| compound | space group | case | experimental value | functional | result |
|---|---|---|---|---|---|
| ordered Si0.5Ge0.5 | Cm | - | - | PBEsol | lattice parameter a 17.03 Å; unit-cell parameter b 3.923 Å; c-axis length 7.842 Å; crystal density 3.935 g/cm3; average nearest-neighbor distance ⟨d_NN⟩ 2.385 Å; β angle of the conventional unit cell 103.3 ° |
| Mn3PF12 | Im-3m | - | - | PBE+U | lattice parameter a 7.946 Å |
| W2C | Pbcn | +0.8% uniaxial strain along [001] | W2C (Pbcn): a = 4.719, b = 6.017, c = 5.181 Å (single crystal, single-crystal X-ray diffraction, on the paper's own axes); unstrained W2C (hexagonal): density 17.15 g/cm³ (X-ray) | PBEsol | lattice parameter a 4.697 Å; unit-cell parameter b 6.035 Å; c-axis length 5.224 Å; crystal density 17.03 g/cm3; average nearest-neighbor distance ⟨d_NN⟩ 2.100 Å; smallest first-neighbour distance of tungsten 2.100 Å |
| cubic RuSe2 | - | - | a = 5.93 Å (C2 (pyrite type), diffraction), density 8.25 g/cm³ (pyrite) | PBE+D3(BJ) | lattice parameter a 5.939 Å; crystal density 8.213 g/cm3; average nearest-neighbor distance ⟨d_NN⟩ 2.470 Å; shortest interatomic distance involving Ru 2.470 Å |
| TlCrO3 | Pnma | - | a = 5.395, b = 7.64, c = 5.292 Å (1.5 K, neutron powder diffraction, on the paper's own axes) | PBE+U | lattice parameter a 5.519 Å; unit-cell parameter b 7.820 Å; c-axis length 5.401 Å |
| Hf2RuNi | P4/mmm | - | - | PBE | lattice parameter a 3.203 Å; c-axis length 6.461 Å; crystal density 12.95 g/cm3; average nearest-neighbor distance ⟨d_NN⟩ 2.775 Å |
| Lu2Zn17 | R-3m | - | a = 8.922, c = 13.102 Å (diffraction structure determination) | PBEsol | lattice parameter a 8.750 Å; c-axis length 12.83 Å; crystal density 8.560 g/cm3; average nearest-neighbor distance ⟨d_NN⟩ 2.566 Å; smallest first-neighbour distance of zinc 2.483 Å; first-shell Zn bond distance (max.) 3.078 Å |
| ZrSnTe4 | P-3m1 | - | - | r2SCAN+D3(BJ) | lattice parameter a 4.051 Å; c-axis length 13.45 Å; crystal density 6.255 g/cm3; average nearest-neighbor distance ⟨d_NN⟩ 2.923 Å; smallest first-neighbour distance of tin 2.930 Å; first-shell Sn bond distance (max.) 2.930 Å |
| CoNiSi4 | R-3m | - | - | PBE | lattice parameter a 3.803 Å; c-axis length 18.67 Å; crystal density 4.899 g/cm3; average nearest-neighbor distance ⟨d_NN⟩ 2.311 Å; smallest first-neighbour distance of nickel 2.342 Å; first-shell Ni bond distance (max.) 2.368 Å |
| tetragonal Sr3Ru2O7 | - | -4.5% uniaxial deformation along [110] | unstrained Sr3Ru2O7 (Sr3Ti2O7 type, I4/mmm): a = 3.89, c = 20.552 Å | PBEsol | lattice parameter a 3.821 Å; c-axis length 20.81 Å; crystal density 6.313 g/cm3; average nearest-neighbor distance ⟨d_NN⟩ 2.091 Å; smallest first-neighbour distance of oxygen 1.911 Å; first-shell O bond distance (max.) 2.056 Å |
| NiCu2Al | P2/m | - | - | PBE | lattice parameter a 4.232 Å; unit-cell parameter b 2.734 Å; c-axis length 4.374 Å; crystal density 7.231 g/cm3; average nearest-neighbor distance ⟨d_NN⟩ 2.519 Å; β angle of the conventional unit cell 105.1 ° |
| LiCuClBr | P3m1 | - | - | PBEsol | lattice parameter a 3.876 Å; c-axis length 6.417 Å; crystal density 3.696 g/cm3; average nearest-neighbor distance ⟨d_NN⟩ 2.359 Å |